Computed values

Crystal, Symmetry, System, measured, Theory, Remark, Result
hexagonal BN, -, +2.4% biaxial strain in the (0001) plane, "unstrained BN (hexagonal, P63/mmc): band gap = 6.4 eV (approximate)", LDA, -, computed E_gap 3.25 eV
orthorhombic Zr₃Ta₃Pb₄, "Amm2, No. 38", -, -, r2SCAN, -, electronic DOS in a window of about ±0.2 eV centered on the Fermi energy 0.489 states/eV per atom
tetragonal LiPt₆Pd, "P4/mmm, No. 123", -, -, rSCAN, -, computed E_gap 0.00 eV
cubic HfSi₅N₈, "F-43m, No. 216", -, -, PBEsol, -, electron band mass 0.49 mₑ
orthorhombic Cr₂NbN₃, "Immm, No. 71", -, -, MACE-MPA-0 (machine-learned potential), -, volume per atom 9.5 Å^3/atom
orthorhombic PdSi, -, -, volume = 14.51 Å³/atom (diffraction), PBE, -, volume per atom 15.0 Å^3/atom
Sr2CaHf2O7, I4mm, -, -, SevenNet-0 (machine-learned potential), -, E_f -3.28 eV atom⁻¹
rhombohedral LaPd₂Si, "R-3m, No. 166", -, -, PBEsol, -, electronic DOS in a window of about ±0.2 eV centered on the Fermi energy 0.518 states/eV per atom; ⟨v_F⟩ 5.720 10⁵ m/s
orthorhombic MoPt₂, "Immm, No. 71", +1.5% shear strain between [001] and [010], -, PBEsol, -, electronic DOS in a window of about ±0.2 eV centered on the Fermi energy 0.599 states/eV per atom; ⟨v_F⟩ 5.387 10⁵ m/s; strain-induced change in total energy 2.151 meV atom⁻¹; tangential stress 3.070 GPa
monoclinic Mn₃Cd₃O₈, "C2/m, No. 12", +1.5% uniaxial strain along [010], -, PBEsol, -, magnetic moment 0.76 μB per atom
hexagonal ordered Si₀.₅Ge₀.₅O₂, "P6₃mc, No. 186", -, -, rigid-ion Morse (force field), -, volume per atom 18.9 Å^3/atom
BaAu4P2, R-3m, -, -, MACE-MPA-0 (machine-learned potential), -, E_f -0.23 eV atom⁻¹
Heusler LiAg₂In, "Fm-3m, No. 225", -1% uniaxial strain along [111], -, SCAN, -, electronic DOS in a window of about ±0.2 eV centered on the Fermi energy 0.266 states/eV per atom; ⟨v_F⟩ 12.97 10⁵ m/s
monoclinic InAlO₃, "Cc, No. 9", "+3% uniaxial strain along [010], other dimensions held", -, PBE, -, average nearest-neighbor distance ⟨d_NN⟩ 1.849 Å; shortest center-to-vertex distance in the In coordination polyhedron 2.098 Å; d_max from In to its first coordination shell 2.201 Å
monoclinic Pb₄SSe₂Te, "Pm, No. 6", -, -, LDA, doubtful: it includes the strain energy of another functional's geometry, E_f -0.45 eV atom⁻¹
cubic RuCo, "Pm-3m, No. 221", -, -, vdW-DF, doubtful: it includes the strain energy of another functional's geometry, E − E(Pm) 152.8 meV atom⁻¹